| formula | symmetry | theory | mean atomic volume [Å³ per atom] | lab value |
|---|---|---|---|---|
| CdO (cadmium oxide) | P6_3/mmc, #194 | r²SCAN | 15 | CdO (Fm-3m): volume = 12.95 Å³/atom (diffraction) |
| manganese palladium sulfide (Mn2Pd3S6) | Im-3m, #229 | r²SCAN | 21 | - |
| La2CuIn | Fm-3m | PBEsol | 27 | - |
| magnesium titanium selenide (MgTi3Se6) | C2/m, #12 | r2SCAN+rVV10 | 22 | - |
| bismuth magnesium oxide (Bi2Mg4O9) | P-3c1, #165 | r²SCAN | 11 | - |
| NiPt5In2 | I4/mmm | r²SCAN | 16 | - |
| thallium copper selenide (TlCu2Se2) | P-3m1, #164 | r2SCAN+rVV10 | 21 | - |
| scandium bismuth arsenide (ScBi3As4) | Pm, #6 | r2SCAN+rVV10 | 26 | - |
| FeSi (iron monosilicide) | C2/m, #12 | r²SCAN | 12 | - |
| BiO2 (bismuth dioxide) | C2/c, #15 | r2SCAN+rVV10 | 14 | volume = 13.98 Å³/atom (diffraction) |
| Sr3C3I2 | Cmcm, #63 | r2SCAN+rVV10 | 26 | - |
| Cs-Au-Bi compound Cs2Au2Bi | P-3m1, #164 | r2SCANh | 41 | - |